Formula	Symmetry	System	Theory	Volume [Å³/atom]	experiment
NaMgAs	P4/nmm, no. 129	-	DFT-LDA	21.8	volume = 23.18 Å³/atom (diffraction)
theta-Al2Cu	-	-	DFT-LDA	14.0	volume = 14.96 Å³/atom (diffraction)
face-centered cubic titanium	-	-	r²SCAN	17.3	Ti (P63/mmc): volume = 17.64 Å³/atom (diffraction)
wurtzite zinc sulphide	P6_3mc, no. 186	at 10 GPa	PET-OMAD-S (machine-learned potential)	17.3	ZnS (P63mc) at ambient pressure: volume = 19.81 Å³/atom (diffraction)
B11 ZrAg	P4/nmm, no. 129	+1.2% uniaxial strain along [110]	GGA-PBEsol	19.5	unstrained ZrAg (P4/nmm): volume = 19.85 Å³/atom (diffraction)
Pt2Al3	P-3m1, no. 164	-	GGA-PBEsol	15.9	-
LaAl2Ge2	P-3m1, no. 164	-	r²SCAN	22.5	volume = 22.43 Å³/atom (diffraction)
ordered Mg0.5Zn0.5Se	P3m1, no. 156	-1.5% biaxial strain in the (0001) plane	revTPSS	24.1	-
KYS2	R-3m	-	vdW-DF-C09	25.0	volume = 25.54 Å³/atom (293 K, diffraction)
rock-salt scandium antimonide	Fm-3m, no. 225	-	GGA-PBEsol	24.5	volume = 25.14 Å³/atom (diffraction)
zinc-blende Si0.5Ge0.5	F-43m, no. 216	-	DFT-LDA	20.6	-
diamond-cubic germanium	-	-	r²SCAN	22.9	volume = 22.64 Å³/atom (298 K, diffraction)
cesium iodide	Fm-3m, no. 225	-	GGA-PBEsol	55.9	CsI (Pm-3m): volume = 47.62 Å³/atom (diffraction)
TiNbCN	I4_1md, no. 109	-	r²SCAN	10.4	-
RuIr	P-6m2	-	GGA-PBEsol	13.7	-
ordered Sn0.25Si0.75	P3m1, no. 156	+2% biaxial strain in the (0001) plane	PET-MAD-S 1.6 (machine-learned potential)	24.3	-